First-principles data

MS2 predicts that LaCoO3 [R-3c] (-1% biaxial strain in the (0001) plane) has a theoretical bandgap of 0.99 eV. In the lab, unstrained LaCoO3 (perovskite, R-3c) shows a band gap of 0.5 eV (low-spin state, t2g to eg gap).

AM05 predicts that Ag4Zn2TiGeTe8 [C2, monoclinic] has a theoretical bandgap of 0.53 eV.

PBEsol0 predicts that In4TeSeS2 [P1, triclinic] (Cm order with 50% unlike pairs) has a theoretical bandgap of 1.97 eV.

PBEsol+U predicts that orthorhombic CaTiO3 [Pnma, orthorhombic] has a theoretical bandgap of 2.98 eV. In the lab, it shows a band gap of 3.62 eV.

DFT-HSE06 predicts that K2Au2ZrTe4 [C222, orthorhombic] has a theoretical bandgap of 1.16 eV.

r2SCANh predicts that C18H10Cl2O2S2 [P-1, triclinic] (at 0.5 GPa) has a theoretical bandgap of 1.97 eV. As measured, C18H10Cl2O2S2 (P-1) at ambient pressure has an optical gap of 2.08 eV (295 K, optical spectroscopy).

HSE06+D3 gives SiH3F [P21/c] (+0.75% shear strain between [001] and [010]) a theoretical bandgap of 7.61 eV.

HSEsol predicts that PdPbCl6 [R-3m, rhombohedral] has a theoretical bandgap of 1.52 eV.